First-principles data

| crystal | symmetry | system | experiment | theory | mean atomic volume [A^3/atom] |
|---|---|---|---|---|---|
| BiAsSb6Se12 | Pm | -0.5% biaxial strain in the (001) plane | - | PBE+D3(BJ) | 25.9 |
| Y₂BiO₂ | No. 139 | - | - | DFT-PBE | 20.5 |
| SnO₂ | No. 154 | - | SnO2 (P42/mnm): volume 11.92 Å³/atom (diffraction) | PET-OMat-S (machine-learned potential) | 18.0 |
| V₂RhPd₂Ga | No. 164 | - | - | DFT-PBE | 14.6 |
| 2H-WSe₂ | - | +1% (0001) biaxial strain | unstrained WSe2 (P63/mmc): volume 20.26 Å³/atom (diffraction) | PBE+D3(BJ) | 20.1 |
| Ti₄GeCSn₂ | No. 6 | - | - | DFT-PBEsol | 18.2 |
| BaCaTi₂O₆ | No. 123 | - | - | PET-MAD-S 1.6 (machine-learned potential) | 12.1 |
| Si₂CGe | No. 156 | under uniaxial strain of -2.4% in the [0001] direction | - | PET-OMat-S (machine-learned potential) | 15.2 |
| CuAlO₂ | No. 99 | - | CuAlO2 (R-3m): volume 10.04 Å³/atom (diffraction) | MACE-MPA-0 (machine-learned potential) | 11.6 |
| CdZn₁₁ | No. 25 | +1% (100) biaxial strain | - | SevenNet-0 (machine-learned potential) | 15.9 |
| WN | No. 216 | - | WN (P-6m2): volume 10.23 Å³/atom (diffraction) | PET-OMAD-S (machine-learned potential) | 12.4 |
| Sn₂GeSi₇ | No. 160 | - | - | DFT (r2SCAN) | 23.0 |